Crystal, Space group, System, Method, Remark, Result, observed
orthorhombic HoIS, Pmmn, "two-dimensional (2D) nanosheet, layer count 1", rVV10, "doubtful: the cells may be in different spin or electronic states, so their differences needn't come from the stated change", cleavage energy 0.2 J/m², -
rhombohedral CaNi₃, R3̄m, -, SOGGA11, doubtful: it includes the strain energy of another functional's geometry, formation energy -0.1 eV per atom, -
tetragonal Fe₅NbV₄, P4/mmm, -, OFR2, -, density of states within about 0.2 eV of the Fermi level 0.900 states/eV per atom; spin polarisation near the Fermi level 57.01 %; largest spin moment on one atom 1.171 μB, -
orthorhombic Au₃PtY₄, Pmm2, -, r²SCAN+D3(BJ)+SOC, -, density of states within about 0.4 eV of the Fermi level 0.610 states/eV per atom, -
hexagonal MgNi (101̄0) surface, P6₃/mmc, film 4.3 angstroms in thickness, r2SCAN meta-GGA, -, surface energy 1.5 J/m², -
antiperovskite OSnSr₃, Pm3̄m, -, r2SCAN meta-GGA, -, lattice constant a 5.147 Å, "a = 5.137 Å (300 K, synchrotron powder XRD)"
hexagonal AlAuNb (112̄0) surface, P6̄m2, film 6.6 angstroms in thickness, MS-B86bl, -, density of states within about 0.2 eV of the Fermi level 0.786 states/eV per atom, -
monoclinic Au₄CdSe₈Si₂Zn, Pm, -, DFT (PBEsol), -, energy of mixing from Au2CdSiSe4 and Au2ZnSiSe4 in the Pmn21 structure 1.308 meV/atom, -
monoclinic Al₅InN₅P, Cm, "P_N× (site 4 of 5), 36-atom supercell", B3LYP, -, calculated widest gap near the Fermi level 1.308 eV; calculated gap between filled and empty levels 1.308 eV, -
tetragonal NiPtSi (001) surface, P4/nmm, film 12.0 angstroms in thickness, r²SCAN+rVV10, -, work function 4.9 eV, -
tetragonal Cd₄MnS₄Se (100) surface, I4̄, film 9.2 angstroms in thickness, HSE06 hybrid DFT, -, calculated band gap 2.2 eV, -
thenardite-type Cd₂O₄Si, -, -, GW (G0W0@r²SCAN), -, calculated band gap 3.3 eV, -
CaRh2Ge2, P4/nmm, "(100) surface, 6.3 Å film", SOGGA, doubtful: it includes the strain energy of another functional's geometry, surface energy 1.4 J/m², -
trigonal CuIn₃La₃Pd₂, P31m, -, OFR2, -, density of states within about 0.4 eV of the Fermi level 0.612 states/eV per atom, -
Ni3Sn2Sb, Cmcm, "(100) surface, 11.8 Å film", MACE-MPA-0 (machine-learned potential), -, surface energy 1.1 J/m², -
tetragonal Mn₃Pt₁₂Sn, P4/mmm, "Vac_Pt× (site 3 of 5), 32-atom supercell", DFT (PBEsol), -, mean outward shift of the defect site's first shell of neighbours -0.040 Å; largest shift of a host atom 0.068 Å, -
trigonal Ag₂AuMg₃, P3̄m1, "Vac_Ag× (site 1 of 3), pure-element reservoirs, 36-atom supercell", HSE06 hybrid DFT, doubtful: it includes the strain energy of another functional's geometry, formation energy 0.4 eV, -
Hf₅In₃, -, "slab cut parallel to the (110) plane, ~11 Å slab cut parallel to {100} of the cubic parent structure, with Sn occupying the outermost In sites", HSE06 hybrid DFT, -, density of states within about 0.2 eV of the Fermi level 0.656 states/eV per atom, -
orthorhombic SiSnY, Fdd2, -, DFT (PBEsol), -, density 5.577 g/cm³; mean distance to the nearest neighbour 2.760 Å; mean distance from Si to its 3 nearest neighbours 2.679 Å; mean distance from Sn to its 3 nearest neighbours 2.679 Å, -
tetragonal PtRh₄Ti₅, P4/mmm, -, r2SCAN meta-GGA, -, formation energy -0.8 eV per atom, -
tetragonal Al₂As₂Ga₃Sb₃ (100) surface, I4̄m2, film 6.3 angstroms in thickness, HLE17, "doubtful: the cells may differ in a second way, such as a distortion that only some of them made, so their differences needn't come from the stated change", electron affinity 5.2 eV, -
tetragonal Ir₂SnU₂, P4/mbm, -, r2SCAN meta-GGA, -, density of states within about 0.4 eV of the Fermi level 1.245 states/eV per atom; spin polarisation near the Fermi level 52.12 %; largest spin moment on one atom 1.788 μB, -
Co3Al3Si, R-3m, -, DFT (PBEsol), -, density of states within about 0.4 eV of the Fermi level 0.562 states/eV per atom; spin polarisation near the Fermi level -0.43 %; largest spin moment on one atom 0.292 μB, -
hexagonal AgPSr (112̄0) surface, P6₃/mmc, film 8.7 angstroms in thickness, HSE06 hybrid DFT, -, calculated smallest direct gap 0.898 eV, -